Computed values

LaAuSb2 (P4/nmm, no. 129); PBEsol; volume 25.3 Å³/atom; vs experiment: volume = 25.66 Å³/atom (diffraction)
Bi4PO4I (C2/m), +0.75% biaxial strain in the (001) plane; SevenNet-l3i5 (machine-learned potential); volume 20.7 Å³/atom